YZn3As3 (No. 194) by GGA-PBEsol (remark: without LO-TO splitting) → highest phonon wavenumber at q = 0 (without LO–TO splitting) 271 cm⁻¹
ScHfGe4 (No. 6) by r²SCAN → mean density of states in a window of roughly ±0.4 eV centred on EF 0.279 states/eV per atom
ZrVC2 (No. 194) by r²SCAN → cell volume per atom 10.8 A^3/atom
rhombohedral diantimony tritelluride, +0.8% uniaxial strain along [1-100] by MACE-MPA-0+D3(BJ) (machine-learned potential) (remark: without LO-TO splitting) → highest phonon wavenumber at q = 0 (without LO–TO splitting) 173 cm⁻¹ [experiment: unstrained Sb2Te3 (R-3m): highest zone-centre phonon = 166.4 cm⁻¹ (Raman)]
BaSrW2O8 (No. 82) by GGA-PBEsol (remark: doubtful) → conduction-band effective mass 1.87 m_0
GeSi3 (P-4m2) by r²SCAN (remark: doubtful: two programs disagree under PBEsol) → orientation-averaged phonon thermal conductivity at 300 K 87.52 W m⁻¹ K⁻¹, c-axis lattice thermal conductivity at 300 K 76.38 W m⁻¹ K⁻¹, κl,avg (300 K, no isotope scattering) 98.14 W m⁻¹ K⁻¹ [experiment: Si0.75Ge0.25 (alloy, amorphous): thermal conductivity = 0.76 W/(m K) (298 K, sputtered film, out-of-plane)]
SrPd2Al3 (No. 191) by SG4 (remark: without LO-TO splitting) → highest phonon wavenumber at q = 0 (without LO–TO splitting) 388 cm⁻¹
CsCl-type potassium hydride (No. 221), -2.4% biaxial strain in the (001) plane by r²SCAN (remark: doubtful) → strain energy per atom 3.907 meV/atom
ordered MgTe0.25Se0.75 (No. 221) by DD-PBE0 → calculated energy band gap 1.99 eV
Mn5Al (No. 123) by LAK (remark: doubtful: the run may have ended in a false, metastable or unconverged electronic or spin state) → net spin moment 2.89 μ_B/atom
Y2NO (No. 166) by GGA-PBEsol → elastic modulus C13 100.8 GPa, elastic modulus C33 285.4 GPa, elastic modulus C44 121.9 GPa, orientationally averaged unscreened plasma frequency 5.944 eV, in-plane Drude plasma frequency 6.095 eV, bare c-axis plasma frequency ωp,c 5.632 eV
SrPd2Sn2 (No. 139) by TM → formation energy -0.70 eV atom⁻¹